Na2MgSi5O12 pyroxene: calculated and measured properties

Volume. Calculations give 10.16 Å³/atom with r²SCAN. Experiment gives 10.20 Å³/atom (diffraction).